| compound | symmetry | system | theory | remark | result | lab value |
|---|---|---|---|---|---|---|
| ZrNbB4 | Pmma | 2 + 2 superlattice | PBEsol | - | cell volume per atom 9.6 Å³/atom | - |
| CuRu | P4mm | - | HSE12 | - | cell volume per atom 12.8 Å³/atom | - |
| Al<sub>5</sub>TaTi<sub>4</sub> | P4/mmm | - | LDA | - | density of states within about 0.2 eV of the Fermi energy 0.818 states/eV per atom | - |
| Ti2PdAg | Fm-3m | on the lattice of Sc2PdAg | BEEF-vdW | - | magnetic moment per atom 0.67 μB/atom | - |
| CeCuGe | P6<sub>3</sub>/mmc | (0001) in-plane biaxial strain of -1.6% | AM05 | - | density of states within about 0.2 eV of the Fermi energy 2.533 states/eV per atom; near-E<sub>F</sub> spin polarization 74.01 %; highest spin moment of any atom 0.686 μ_B; strain energy per atom 3.413 meV per atom; average in-plane stress (tensile positive) -1.791 GPa | unstrained CeCuGe (P63/mmc): ordered moment = 1.11 μB (for Ce, 1.5 K, neutron powder diffraction) |
| NbNi<sub>4</sub>V<sub>3</sub> | I4mm | - | r2SCAN | - | cell volume per atom 12.5 Å³/atom | - |
| Hf2RuAl3 | R-3m | - | N12 | - | cell volume per atom 16.5 Å³/atom | - |
| CeZrPd₂Sb₂ | C2/m, no. 12 | +1.5% uniaxial strain parallel to [112̄0] | r2SCAN | - | magnetic moment per atom 0.00 μB/atom | - |
| ordered SiTe<sub>0.5</sub>S<sub>1.5</sub> | C2 | - | r2SCAN | - | speed of sound (longitudinal, polycrystalline) 4.106 km s⁻¹; S-wave velocity of the polycrystalline material 2.470 km s⁻¹; Θ<sub>D</sub> (elastic) 275.6 K | - |
| Au<sub>2</sub>CuSc<sub>2</sub>Zn | I4/mmm | - | r2SCAN | without LO-TO splitting | highest-frequency Γ mode without LO–TO splitting 260 1/cm | - |
| Ag<sub>5</sub>Ti<sub>3</sub> | Amm2 | - | PBEsol | - | formation energy 0.08 eV atom⁻¹ | - |
| As<sub>5</sub>GaP<sub>2</sub>Sb<sub>6</sub> | R3m | - | PET-OMat-S (machine-learned potential) | - | formation energy 0.18 eV atom⁻¹ | - |
| B<sub>5</sub>N<sub>4</sub>P | I-4 | +1.6% [001] uniaxial strain | SOGGA11-X | - | calculated E<sub>g</sub> 6.11 eV | - |
| Al<sub>2</sub>As<sub>3</sub>Ga | R3 | - | GFN1-xTB (tight binding) | - | K<sub>0</sub> 63 GPa | - |
| HKNaP | P3m1 | - | MACE-MPA-0 (machine-learned potential) | - | cell volume per atom 22.9 Å³/atom | - |
| Ca<sub>2</sub>O<sub>6</sub>ScTa | P4/mmm | - | PBEsol | doubtful | directional harmonic mean hole mass ⟨1/m<sub>h</sub>*⟩⁻¹ 0.748 m_e | - |